DFT results

| formula | symmetry | case | method | remark | volume [Å³ per atom] | measured |
|---|---|---|---|---|---|---|
| Tl3AsS3 | No. 160 | - | LDA | - | 24.2 | volume = 26.41 Å³/atom (diffraction) |
| MnFeSe3 | No. 36 | - | SevenNet-l3i5 (machine-learned potential) | - | 16.6 | - |
| GaIn7As4Sb4 | No. 6 | - | PBEsol | - | 30.6 | - |
| Zn3HgSn3S7 | No. 160 | - | HSE06 | - | 26.5 | - |
| MnNiSrGe2 | No. 119 | -0.5% (110) biaxial strain | PBEsol | - | 17.8 | - |
| Zn2Ni3Y3N2 | No. 166 | - | PBEsol | - | 15.3 | - |
| Cr3Ti2Hf2N7 | No. 160 | at 3 GPa | MACE-MPA-0 (machine-learned potential) | - | 9.5 | - |
| In2CuAg3 | No. 38 | - | PBEsol | - | 17.4 | - |
| Mg3Hg5S7Se | P3m1 | - | r2SCAN | - | 25.2 | - |
| AlBiPAs | No. 25 | - | PBEsol | - | 26.8 | - |
| C5N4 | No. 161 | - | r2SCAN+D3(BJ) | - | 13.8 | - |
| AlFe5Ti6 | No. 71 | at 8 GPa | MACE-MPA-0 (machine-learned potential) | - | 12.8 | - |
| fct FePt | - | - | OFR2 | not the ground state | 13.6 | volume = 13.70 Å³/atom (diffraction) |
| Al8P5As3 | Amm2 | - | PET-OMat-S (machine-learned potential) | - | 21.8 | - |
| PdW | No. 129 | - | SCAN | - | 15.2 | - |
| C26H26S2 | No. 2 | at 3 GPa | rVV10 | doubtful: the cell isn't fully relaxed | 7.8 | C26H26S2 (P-1) at ambient pressure: volume = 9.44 Å³/atom (120 K, diffraction) |
| NiAs-type scandium monotelluride | - | -2.4% [11-20] uniaxial strain | r2SCAN | - | 25.5 | - |
| Cu3Au-type Pt3V | - | - | PBEsol | - | 14.5 | volume = 14.49 Å³/atom (diffraction) |
| Cu2Pt6Ca3Ba | No. 160 | - | MACE-MPA-0 (machine-learned potential) | - | 19.3 | - |
| Ag2TlRbTe2 | No. 51 | ordered P2/m structure with 50% unlike-atom pairs | PBEsol | - | 31.0 | - |
| PdPtCo2 | No. 47 | - | PET-OMat-S (machine-learned potential) | - | 13.4 | - |
| Sc2GeO5 | No. 15 | -1% [010] uniaxial strain | SG4 | - | 12.6 | unstrained Sc2GeO5 (C2/c): volume = 12.69 Å³/atom (diffraction) |
| C4H6Se2 | P21/c | - | rVV10 | - | 12.7 | - |
| AgLi5S4 | No. 12 | - | r2SCAN | - | 19.0 | - |